Computed values

Q: What does RPBE give for RbFeF3 (space group Pm-3m) (remark: not the ground state)?
A: The computed Eg is 0.0 eV.

Q: What does HSE06@PBE give for ordered CdS₀.₁₂₅Se₀.₈₇₅ (space group #6)?
A: The computed Eg is 1.5 eV.

Task: estimate the HSE result for Bi2 Br1 O4 Pr1 (space group #123).
Answer: computed Eg 0.0 eV

Task: estimate the PBE0 result for Br6 Cs2 Pb1 Sn1 (space group #123) (uniaxial [100] strain of +3.6%, laterally clamped).
Answer: computed Eg 2.5 eV

Task: estimate the r²SCAN result for MoSiC2 (space group P63mc) (+2% biaxial strain in the (0001) plane).
Answer: computed Eg 0.0 eV

Q: What does GGA-PBEsol give for 3C-SiC (space group F-43m)?
A: The computed Eg is 1.2 eV.
As measured, it has a band gap of 2.2 eV (3C, 298 K).

Task: estimate the r²SCAN result for silver aluminium sulfide (space group #156) (+1% uniaxial strain parallel to [11̄00]).
Answer: computed Eg 2.3 eV
In the lab, unstrained AgAlS2 (chalcopyrite, I-42d) shows a band gap of 3.13 eV.

Q: What does LAK give for RuNiGeSi (space group P4mm)?
A: The computed Eg is 0.0 eV.

Task: estimate the HSE06@PBE result for Bi3Te2Se (space group P3m1) (-2.4% biaxial strain in the (0001) plane) (remark: doubtful: the step to a band edge, which was taken from another method's bands, may not hold here).
Answer: computed Eg 0.4 eV

Task: estimate the GW (G₀W₀@PBE) result for PbSnP2 (space group P3m1).
Answer: computed Eg 0.8 eV

Q: What does GGA-PBEsol give for Co1 La2 Pd1 Si4 (space group #38)?
A: The computed Eg is 0.0 eV.

Q: What does vdW-DF-C09 give for ordered Ge₀.₅Si₀.₅O₂ (space group #65) (+1.5% uniaxial strain parallel to [100])?
A: The computed Eg is 2.4 eV.

Q: What does SCAN give for Bi1 In2 P1 (space group #156)?
A: The computed Eg is 0.0 eV.

Q: What does GGA-PBEsol give for Ag2 Au5 (space group #166) (biaxial ε∥ = +1.5%, (0001) plane)?
A: The computed Eg is 0.0 eV.

Q: What does LAK give for Al2 N4 Sc1 Y1 (space group #25)?
A: The computed Eg is 1.5 eV.

Q: What does WC give for HgPSe2 (space group R-3m)?
A: The computed Eg is 0.0 eV.

Task: estimate the HSE06@PBE result for HfO2 (space group Pca21).
Answer: computed Eg 6.2 eV
Measurements on HfO2 (phase not stated) find a band gap of 5.68 eV (approximate value).

Task: estimate the GGA-PBEsol result for Ce1 Sn3 (space group #221).
Answer: computed Eg 0.0 eV
In experiments on it, the band gap is 0 eV (a metal, no gap).

Q: What does HSE give for Pb1 S2 Zn1 (space group #99)?
A: The computed Eg is 0.0 eV.

Q: What does r²SCAN give for C1 N1 Th1 (space group #12)?
A: The computed Eg is 1.6 eV.

Q: What does GGA-PBE give for Ca1 O4 Sr1 V1 (space group #107) (+4.5% [001]/[110] shear strain)?
A: The computed Eg is 0.0 eV.

Task: estimate the rev-vdW-DF2 result for Ge1 Sc4 Te7 (space group #164).
Answer: computed Eg 0.4 eV

Task: estimate the GGA-PBE result for TaMo (space group Cmmm) (+1.5% biaxial strain in the (100) plane).
Answer: computed Eg 0.0 eV

Task: estimate the r2SCAN+rVV10 result for ordered EuTe₀.₅Se₀.₅ (space group #166).
Answer: computed Eg 0.0 eV

Task: estimate the GGA-PBE result for cubic perovskite BTO (+1.5% uniaxial strain parallel to [110]).
Answer: computed Eg 1.8 eV
Experimentally, unstrained BaTiO3 (Pm-3m) has a band gap of 3.41 eV (thermal gap from high-temperature equilibrium conductivity (above 600 C), conductivity minimum vs PO2).

Q: What does r²SCAN give for a freestanding sheet of molybdenum disulphide (uniaxial ε = -1% along the shortest lattice translation)?
A: The computed Eg is 1.8 eV.

Q: What does HSE give for CdSnO3 (space group Pnma)?
A: The computed Eg is 2.5 eV.
In experiments on it, the band gap is 3.0 eV (powder).

Task: estimate the GGA-PBEsol result for Ir1 Mo1 (space group #166) (biaxial ε∥ = +3%, (0001) plane).
Answer: computed Eg 0.0 eV
Experimentally, unstrained Ir1 Mo1 (Pmma) has a band gap of 0 eV (a metal, no gap).

Task: estimate the GGA-PBE result for a freestanding sheet of gallium(II) sulfide (isotropic in-plane strain of +4.5%).
Answer: computed Eg 1.4 eV

Task: estimate the HSE06@PBE result for ZrPtSe4 (space group P2/c) (-1% biaxial strain in the (100) plane).
Answer: computed Eg 0.9 eV

Q: What does GW (G₀W₀@PBE) give for ordered Mg₀.₅Zn₀.₅F₂ (space group #65) (+3% [010]/[001] shear strain)?
A: The computed Eg is 8.8 eV.

Q: What does rVV10 give for Ga1 In1 P1 Sb1 (space group #8)?
A: The computed Eg is 0.0 eV.